We ran DFT (r2SCAN) on MgAu$_{2}$Al (space group I4/mmm, #139) and found that its volume per atom is 16.6 A^3/atom.
We ran SevenNet-l3i5 (machine-learned potential) on Ta$_{5}$W$_{4}$Ru (space group P4/mmm, #123) and found that its volume per atom is 16.8 A^3/atom.
When EuZn2Sn2 (space group P4/nmm) is calculated with DFT-PBEsol, the volume per atom is 22.8 A^3/atom.
When Zr4CoNiPt2 (space group Pm) is calculated with HSE03, the volume per atom is 17.7 A^3/atom.
We ran PET-OMat-S (machine-learned potential) on RuCo$_{2}$NiPtAl$_{5}$ (space group Amm2, #38) and found that its volume per atom is 12.8 A^3/atom.
We ran DFT (r2SCAN) on Sc3As2 (space group Pnma) and found that its volume per atom is 20.5 A^3/atom. Measurements on it find a volume of 20.49 Å³/atom (diffraction).
When K$_{2}$Au$_{2}$ZrTe$_{4}$ (space group C222, #21) is calculated with hybrid DFT (HSE06), the volume per atom is 33.3 A^3/atom.
When Co$_{3}$Tl$_{2}$O$_{8}$ (space group C2/m, #12) is calculated with DFT-PBEsol, the volume per atom is 11.0 A^3/atom.
We ran DFT (r2SCAN) on Ba$_{2}$Sn$_{3}$O$_{8}$ (space group C2/m, #12) and found that its volume per atom is 16.2 A^3/atom.
We ran DFT-PBEsol on Cs$_{2}$Cu$_{6}$S$_{2}$TeSe (space group Cm, #8) and found that its volume per atom is 28.6 A^3/atom.
When Ti$_{2}$PtNi$_{2}$ (space group P4/mbm, #127) is calculated with PET-OMat-S (machine-learned potential), the volume per atom is 13.7 A^3/atom.
We ran DFT (r2SCAN) on ScPd$_{5}$Ag$_{2}$ (space group I4/mmm, #139) and found that its volume per atom is 15.9 A^3/atom.
When CaNi$_{4}$Sn$_{6}$ (space group I-42m, #121) is calculated with DFT (r2SCAN), the volume per atom is 19.5 A^3/atom.
We ran DFT-PBEsol on Cd$_{5}$STe$_{3}$Se (space group Pm, #6) and found that its volume per atom is 31.0 A^3/atom.
When RhNiCuZn (space group F-43m) is calculated with MACE-MPA-0 (machine-learned potential), the volume per atom is 12.8 A^3/atom.
When Hf$_{3}$Ti$_{3}$Al$_{2}$ (space group Pmm2, #25) is calculated with PET-OMAD-S (machine-learned potential), the volume per atom is 18.2 A^3/atom.
We ran DFT-PBEsol on CdAl$_{4}$SbAs$_{3}$Se (space group Pm, #6) and found that its volume per atom is 25.0 A^3/atom.
We ran PET-OMat-S (machine-learned potential) on Ta2TiVFe2 (space group C2/m) and found that its volume per atom is 14.4 A^3/atom.
When Pt2Au (space group P-3m1) is calculated with r²SCAN+SOC, the volume per atom is 15.9 A^3/atom.
We ran hybrid DFT (HSE06) on CuBSTe (space group I2$_{1}$2$_{1}$2$_{1}$, #24) and found that its volume per atom is 17.7 A^3/atom.
We ran DFT-PBEsol on HfZrN2 (space group P321) and found that its volume per atom is 12.7 A^3/atom.
When ceria (CeO$_{2}$) is calculated with r²SCAN+D4, the volume per atom is 13.3 A^3/atom. When it is measured, the volume is 13.20 Å³/atom (diffraction).
When BaSr3Se3Te (space group Pmmm) is calculated with DFT-PBEsol, the volume per atom is 32.7 A^3/atom.
We ran SevenNet-l3i5 (machine-learned potential) on CaAlAsO (space group P6$_{3}$mc, #186) and found that its volume per atom is 19.0 A^3/atom.